Simulation summary

Calculations on α-cristobalite silica (+2.25% [110]/[001] shear strain) with PBEsol yield a hole conductivity effective mass (directional harmonic mean) of 1.786 m₀, an E(ε) − E(0) of 1.681 meV/atom and a shear stress of 1.600 GPa.

Calculations on AgCu3O2 [R-3m, no. 166] with SevenNet-l3i5 (machine-learned potential) (remark: doubtful: it relaxed to a cell whose proportions differ from the given one's by over 8%) yield an elastic modulus C11 of 90.82 GPa, an elastic modulus C12 of 79.04 GPa, an elastic modulus C13 of 65.69 GPa, an elastic modulus C33 of 79.14 GPa and an elastic modulus C44 of 1.67 GPa.

With PBE, we obtain for TaW2MoN4 [P3m1, no. 156] (remark: doubtful: it includes the strain energy of another functional's geometry) an E_form of -0.21 eV per atom.

With rev-vdW-DF2, we obtain for Sr2NbTiO6 [P4/mmm, no. 123] (biaxial ε_∥ = +1.5%, (100) plane) a DOS within ~0.2 eV of E_F of 0.204 states/eV per atom, an E(ε) − E(0) of 6.820 meV/atom and a direction-averaged in-plane stress σ_ip (positive for tension) of 5.391 GPa.

Calculations on La2CH2 [I-4m2, no. 119] (P = 8 GPa) with PBEsol yield a mean atomic volume of 19.7 Å3/atom.

Calculations on Ca2MgH4Bi2O10 [P-1, no. 2] with PBE yield a computed lowest direct bandgap of 1.605 eV.

With r2SCAN, we obtain for NbO2 [I41/amd] (-0.5% biaxial strain in the (001) plane) a mean atomic volume of 11.7 Å3/atom. Experiment gives unstrained NbO2 (I41/a) a volume of 11.69 Å³/atom (diffraction).

Calculations on Hf3ZrO8 [Amm2, no. 38] (under biaxial strain of +1.6% in the (100) plane, other dimensions fixed) with PET-OMAD-S+D3(BJ) (machine-learned potential) yield an E(ε) − E(0) of 6.882 meV/atom and a direction-averaged in-plane stress σ_ip (positive for tension) of 6.117 GPa.

Calculations on SiGe [R-3m, no. 166] (biaxial ε_∥ = -0.5%, (0001) plane) with Tersoff (force field) (remark: without LO-TO splitting) yield a maximum zone-center phonon frequency (no LO-TO splitting) of 504 1/cm. In the lab, Si0.5Ge0.5 (diamond-type random alloy, Fd-3m) shows a highest zone-centre phonon of 490 cm⁻¹ (film, 300 K, Raman scattering).

Calculations on Zr2SiGe [Pmmm, no. 47] (at the lattice parameters of Ti2SiGe) with PBE yield a DOS within ~0.2 eV of E_F of 0.348 states/eV per atom and a ⟨v_F⟩ of 6.476 10⁵ m/s.

With WC, we obtain for TiWN [P3m1, no. 156] (remark: doubtful: it includes the strain energy of another functional's geometry) an E_form of -0.88 eV per atom.

Calculations on Mg5ZnO6 [P-3m1, no. 164] with GW (G0W0@PBE) yield a computed band gap of 6.05 eV.

Calculations on Bi2TiAlO6 [P4/mmm, no. 123] with PBEsol yield a DOS within ~0.2 eV of E_F of 0.313 states/eV per atom.

Calculations on CsBa2 [P63/mmc] with LDA yield a density of 3.345 g/cm^3 and a c-axis lattice parameter of 13.51 Å.

Calculations on TaMnRhAl [F-43m, no. 216] with PBE (remark: without LO-TO splitting) yield a maximum zone-center phonon frequency (no LO-TO splitting) of 302 1/cm.

Calculations on ScHfMo2Ga2 [Amm2, no. 38] (-3% uniaxial strain parallel to [010]) with PBEsol yield a cell parameter a of 8.713 Å, a cell parameter along the b axis of 5.074 Å, a c-axis lattice parameter of 9.194 Å, a density of 9.066 g/cm^3, a mean NN distance of 2.687 Å and a shortest Mo–X distance (X in the first shell) of 2.433 Å.